With HSE06@PBE, we obtain for the (010) surface of Li2PdO2 (Immm) (7.6 Å film) a CBM depth below vacuum of 2.43 eV.

With DFT (PBE), we obtain for the (010) surface of Mg2CdO3 (Immm) (4.4 Å film) a CBM depth below vacuum of 3.20 eV.

With HSE06 hybrid DFT, we obtain for a two-dimensional crystal of herzenbergite (SnS) (1-layer) a CBM depth below vacuum of 2.88 eV. When SnS (Pnma) is measured, the electron affinity is 3.65 eV (single crystal, 300 K, XPS and IPES).

Calculations on a sheet of 1T-HfS2 (P-3m1) (2 layers) with r2SCAN meta-GGA yield a CBM depth below vacuum of 5.17 eV.

With DFT (PBE), we obtain for the (010) surface plane of orthorhombic BaSrBi (Imm2, orthorhombic) (10.6 Å thick) a CBM depth below vacuum of 1.01 eV.

With DFT-LDA, we obtain for a two-dimensional crystal of monoclinic HfSSe (Cm, monoclinic) (2-layer-thick film) (remark: doubtful) a CBM depth below vacuum of 5.36 eV.

With HSE06+D3(BJ)-ATM, we obtain for the (001) surface plane of baddeleyite-type TiO2 (P2_1/c, monoclinic) (7.5 Å thick) a CBM depth below vacuum of 4.29 eV. Experimentally, TiO2 (phase not stated) has an electron affinity of 4.1 eV.

Calculations on the (001) surface of HfTiO4 (P21/c) (10.4 Å film) with DFT (PBE) yield a CBM depth below vacuum of 3.93 eV.

Calculations on the (100) surface plane of orthorhombic SnSiO4 (Pmn2_1, orthorhombic) (8.9 Å thick) with PBE+D3(BJ) yield a CBM depth below vacuum of 5.71 eV.

Calculations on a sheet of NiSnBr6 (R3) (2 layers) with DFT (PBEsol) yield a CBM depth below vacuum of 5.25 eV.

Calculations on a two-dimensional crystal of Y2Te2Se with DFT (PBEsol) yield a CBM depth below vacuum of 4.96 eV.

With HSE06@PBE, we obtain for a two-dimensional crystal of rhombohedral Sb2SSeTe (R3m, rhombohedral) (3-layer-thick film) (remark: doubtful) a CBM depth below vacuum of 4.29 eV.

Calculations on the (001) surface plane of tetragonal In2MoO6 (P4_2/mnm, tetragonal) (14.4 Å thick) with DFT (PBEsol) yield a CBM depth below vacuum of 3.65 eV.

With DFT (PBEsol), we obtain for Cd-site In in a sheet of CdCl2 (8.33% In substitution) a CBM depth below vacuum of 5.00 eV.

Calculations on the (001) surface plane of rock-salt ZnO (6.4 Å thick) with WC yield a CBM depth below vacuum of 4.41 eV. In experiments on ZnO (P63mc), the electron affinity is 4.3 eV (quoted as conduction band energy).

Calculations on a sheet of BiSbTe3 (under +3% of biaxial strain in its plane) with HSE06 hybrid DFT (remark: doubtful) yield a CBM depth below vacuum of 4.68 eV.

With SCAN, we obtain for the (11-20) surface plane of trigonal C2Si (P3m1, trigonal) (8.8 Å thick) a CBM depth below vacuum of 4.88 eV.

Calculations on the (110) surface plane of orthorhombic tridymite (SiO2) (C222_1, orthorhombic) (13.2 Å thick) with revPBE yield a CBM depth below vacuum of 4.31 eV. Experiment gives SiO2 (phase not stated) an electron affinity of 0.9 eV.

Calculations on the (11-20) surface plane of trigonal Mg2Zn2S3Se (P3m1, trigonal) (3.9 Å thick) with PBE0@PBE yield a CBM depth below vacuum of 2.71 eV.

With HSE06 hybrid DFT, we obtain for the (110) surface plane of chalcopyrite ZnGeP2 (3.9 Å thick) a CBM depth below vacuum of 4.14 eV. In experiments on ZnGeP2 (I-42d), the electron affinity is 3.58 eV.

With HSEsol, we obtain for the (110) surface of CdPdO2 (Pmna) (7.0 Å film) a CBM depth below vacuum of 4.60 eV.

With HSE06@PBE, we obtain for a (111) surface slab of CaCl2 (thickness of about 8 Å, with substitution of the outermost Cl by F) a CBM depth below vacuum of 1.30 eV.

Calculations on the (100) surface plane of monoclinic Ga2Al3Sb5 (C2, monoclinic) (19.4 Å thick) with DFT (PBE) yield a CBM depth below vacuum of 4.01 eV.

With PBE+D3, we obtain for the (001) surface of GeSiO4 (P21) (7.0 Å film) a CBM depth below vacuum of 5.05 eV.

With HSE06 hybrid DFT, we obtain for the (10-10) surface plane of InN (9.3 Å thick) a CBM depth below vacuum of 4.72 eV. When InN (P63mc) is measured, the electron affinity is 5.8 eV (approximate).

Calculations on a sheet of Hf4ZrSe10 (C2/m) (1 layer) with PBE+D3(BJ) yield a CBM depth below vacuum of 5.02 eV.

Calculations on a two-dimensional crystal of rhombohedral WSSe (R3m, rhombohedral) (2-layer-thick film) with r2SCAN meta-GGA (remark: doubtful) yield a CBM depth below vacuum of 4.62 eV.

With HSE06@PBE, we obtain for the (10-10) surface plane of hexagonal CdS (P6_3/mmc, hexagonal) (9.9 Å thick) a CBM depth below vacuum of 4.92 eV. When CdS (P63mc) is measured, the electron affinity is 4.8 eV (single crystal, photoemission).

With DFT (PBEsol), we obtain for the (010) surface plane of monoclinic In2Al2N3As (Cm, monoclinic) (3.5 Å thick) a CBM depth below vacuum of 3.52 eV.

Calculations on the (11-20) surface plane of trigonal GaAlNAs (P3m1, trigonal) (7.1 Å thick) with DFT (PBEsol) yield a CBM depth below vacuum of 4.49 eV.

Calculations on the (11-20) surface plane of trigonal Rb4PtPdC4 (P-3m1, trigonal) (5.3 Å thick) with DFT (PBEsol) yield a CBM depth below vacuum of 0.59 eV.

Calculations on the (001) surface plane of rock-salt SnTe (Fm-3m, cubic) (9.4 Å thick) with DFT-LDA yield a CBM depth below vacuum of 4.16 eV. Experiment gives SnTe (cubic, Fm-3m) an electron affinity of 4.5 eV (298 K).